First-principles data

- MnFePtPd in Imm2, on the lattice of MnFePtNi: DFT (PBEsol) density of states within about 0.4 eV of the Fermi level 1.169 states/eV per atom, shear modulus (Hill average) 125.3 GPa, Young's modulus (Hill average) 326.4 GPa, largest spin moment on one atom 2.678 μB, Poisson's ratio (Hill average) 0.302, longitudinal speed of sound in a polycrystal 5.584 km/s
- SrAu2ZnSn in C2: SG4 density of states within about 0.4 eV of the Fermi level 0.442 states/eV per atom
- Sc6AlGaO in P4_2/mmc: SCAN density of states within about 0.4 eV of the Fermi level 0.962 states/eV per atom
- Co6Ge5Al in Cmmm: r2SCAN+rVV10 density of states within about 0.4 eV of the Fermi level 0.246 states/eV per atom, spin polarisation near the Fermi level 25.34 %, largest spin moment on one atom 0.953 μB
- Mn3Sn2 in Pnma: N12 density of states within about 0.4 eV of the Fermi level 1.036 states/eV per atom, spin polarisation near the Fermi level -3.25 %, largest spin moment on one atom 2.217 μB [lab value: ordered moment 3 μB (powder, for Mn, neutron diffraction at low temperature)]
- Ta6AgAu in P4/mmm: DFT (PBEsol) density of states within about 0.4 eV of the Fermi level 0.882 states/eV per atom
- HfTi2Si3 in C2/c: DFT (LDA) density of states within about 0.4 eV of the Fermi level 0.432 states/eV per atom
- PbRuO3 in Pnma: DFT (PBEsol) density of states within about 0.4 eV of the Fermi level 0.669 states/eV per atom, spin polarisation near the Fermi level -14.35 %, largest spin moment on one atom 0.581 μB
- NbW3Se7Te in P3m1: HSE06+D3(BJ) density of states within about 0.4 eV of the Fermi level 0.230 states/eV per atom
- Ba2CoB2O6 in R-3m, +3.6% biaxial strain in the (0001) plane, other dimensions held: DFT (PBEsol) (remark: doubtful: the average over energy may be far from the value at the Fermi level itself, and can even change the other way) density of states within about 0.4 eV of the Fermi level 0.333 states/eV per atom
- CdGeN2 in R-3m: DFT (r2SCAN) density of states within about 0.4 eV of the Fermi level 0.172 states/eV per atom
- NbSn3Se7Te in P3m1: OFR2 density of states within about 0.4 eV of the Fermi level 0.560 states/eV per atom
- PtNiSi2 in Pm, +1.6% biaxial strain in the (001) plane: DFT (PBEsol) density of states within about 0.4 eV of the Fermi level 0.273 states/eV per atom, energy relative to the unstrained cell 5.888 meV/atom, mean in-plane stress, positive in tension 4.390 GPa
- Ta2Mo9 in C2/m, +0.75% shear strain between [001] and [010]: DFT (LDA) density of states within about 0.4 eV of the Fermi level 0.536 states/eV per atom
- Ge5Si7C4 in Pm, at 15 GPa: rev-vdW-DF2 density of states within about 0.4 eV of the Fermi level 0.111 states/eV per atom
- Pt7Ni5 in Pmm2, +2% biaxial strain in the (010) plane: HSE12 density of states within about 0.4 eV of the Fermi level 0.310 states/eV per atom, spin polarisation near the Fermi level -9.54 %, largest spin moment on one atom 1.449 μB